DFT results

DFT (PBEsol) gives the (110) surface of Ag2CoSn (F-43m) (4.5 Å film) a net moment of 0.3 μB/atom.

Experimentally, ZnS (phase not stated) has an electron affinity of 3.9 eV (300 K). DFT (PBEsol) predicts that a 6H-zinc monosulfide(10-10) slab (P6₃mc) (7.7 Å film) has an electron affinity of 4.1 eV.

DFT (PBE) predicts that a FeSi-type RuGe(001) slab (9.6 Å film) has a surface energy of 1.6 J/m2.

PET-OMat-S (machine-learned potential) gives the (010) surface of BaSeS (Cc) (9.6 Å film) a surface energy of 0.5 J/m2.

Experimentally, SnO (P4/nmm) has an electron affinity of 3.8 eV (printed film about 4 nm thick, UPS). rev-vdW-DF2 gives a 2D slab of α-tin(II) oxide (P4/nmm) (3 layers) an electron affinity of 3.8 eV.

DFT (PBEsol) gives a monoclinic MoGeSi(010) slab (P2₁/m) (6.8 Å film) a work function of 4.6 eV.

r2SCAN meta-GGA gives the Zr(Lu) defect (site 1 of 3) in trigonal YLuO₃ (P3m1) (16.7% Zr) a net spin moment of the cell of 1 μB and a largest spin moment on one atom of 0.596 μB.

r2SCAN+D3(BJ) predicts that monoclinic HfGeZrTiO₈ (P2) (remark: doubtful) has a hole mass (harmonic mean over directions) of 5.277 m_e.

Experiment gives KCl (Fm-3m) an ionisation energy of 8.6 eV (slow-electron absorption). PBE0@PBE predicts that a B1 muriate of potash(001) slab (9.4 Å film) has an ionization energy of 7.6 eV.

SevenNet-0 (machine-learned potential) gives trigonal Sn₃Si₅GeC₉ (P31m) a bulk modulus of 184 GPa.

DFT (PBE) predicts that a monoclinic TiNbSi₄(010) slab (P2₁/m) (3.6 Å film) (remark: doubtful: it includes the strain energy of another functional's geometry) has a surface energy of 1.7 J/m2.

DFT (PBEsol) gives orthorhombic PtNiF₄ (Cmmm) a largest spin moment on one atom of 1.408 μB.